Simulation summary

DFT-r2SCAN gives Ni₂Se₃Sn (P2₁) a B0 of 77 GPa. DFT-r2SCAN gives Sr4Ru7Sb8 (Pmma) a B0 of 78 GPa. vdW-DF-cx predicts that AsBa₂ (R3̄m) has a B0 of 13 GPa. DFT-PBEsol gives Pt₂Ru (P3̄m1) a B0 of 305 GPa. DFT-PBEsol predicts that zirconium silicon telluride (P4/nmm) has a B0 of 72 GPa. In experiments on it, the bulk modulus is 40.9 GPa (single crystal, high-pressure single-crystal X-ray diffraction). DFT-r2SCAN gives CuIrO₂ (R3̄m) a B0 of 197 GPa. DFT-r2SCAN predicts that Ge₄O₁₂SrY₂ (P4/nbm) has a B0 of 118 GPa. r2SCAN+rVV10 gives antifluorite dirubidium oxide a B0 of 30 GPa. DFT-r2SCAN gives BCCaO₆Y (P2/c) a B0 of 94 GPa. DFT-r2SCAN predicts that MnPd₁₂Zr₃ (P4/mmm) has a B0 of 177 GPa. r2SCAN+rVV10 predicts that Cu₂Se₄SiSr (I4̄2m) has a B0 of 56 GPa. DFT-r2SCAN predicts that C₅₃Zr (F4̄3m) has a B0 of 413 GPa. DFT-r2SCAN predicts that Sr4GeSi (P4/mmm) has a B0 of 30 GPa. r2SCAN+rVV10 gives Ag₁₅AlS₁₆Se₈Sn₇Tc (P1) a B0 of 44 GPa. r2SCAN+U+rVV10 predicts that nickel(II) metavanadate (C2/c) has a B0 of 55 GPa. r2SCAN+U predicts that K2MnBAsO6 (P21) has a B0 of 39 GPa. r2SCAN+rVV10 predicts that Ho2SeS2 (C2/c) has a B0 of 77 GPa. DFT-r2SCAN gives Cr₃Mo₂O₁₂ (Pbcn) a B0 of 40 GPa. DFT-r2SCAN predicts that Ta2NiOs3Rh2 (P-4m2) has a B0 of 311 GPa. DFT-r2SCAN predicts that Co₆InSc₁₂ (Im3̄) has a B0 of 75 GPa. DFT-r2SCAN predicts that IrTaW₆ (P4/nmm) has a B0 of 296 GPa. DFT-r2SCAN predicts that TeThZr₂ (P4₂/n) has a B0 of 93 GPa. DFT-r2SCAN predicts that Sc4IrGa12 (Im-3m) has a B0 of 99 GPa. DFT-r2SCAN gives BaNbO₆Sb (P312) a B0 of 92 GPa. DFT-r2SCAN gives NbNi6As (Pm-3m) a B0 of 209 GPa. DFT-r2SCAN predicts that AgGe₄Lu₇O₂₀ (P1) has a B0 of 92 GPa. DFT-r2SCAN gives Mo₃O₁₅Te₂ (Cc) a B0 of 73 GPa. DFT-r2SCAN predicts that BiSe₃Sr₃Y (I4̄3m) has a B0 of 47 GPa. r2SCAN+U gives NiCr2O7 (C2/c) a B0 of 54 GPa. DFT-r2SCAN gives Ga₂O₅Zr (Cmcm) a B0 of 161 GPa. DFT-r2SCAN gives ordered NaTa₀.₅Nb₀.₅O₃ (R3) a B0 of 89 GPa. r2SCAN+rVV10 predicts that ordered Ge₀.₂Si₀.₈C (P6₃mc) has a B0 of 223 GPa.